DFT results

ordered Sc₀.₇₅In₀.₂₅N [I4/mmm] by DFT (r2SCAN) -> calculated energy gap 1.0 eV
hafnium tin sulfide (HfSnS₄) [P3̄m1], under uniaxial strain of -1.6% in the [112̄0] direction by r²SCAN+D3(BJ) -> calculated energy gap 1.4 eV
ordered PbS₀.₅Se₀.₅ [R3̄m] by DFT (LDA) (remark: doubtful: the gap is so narrow that the bands may be crossed or inverted) -> calculated energy gap 0.1 eV; vs observed: PbS0.5Se0.5 (alloy, Fm-3m): band gap 0.33 eV (300 K)
strontium lead tantalum oxide (SrPbTa₂O₆) [Fm3̄m] by hybrid DFT (HSE06) -> calculated energy gap 0.0 eV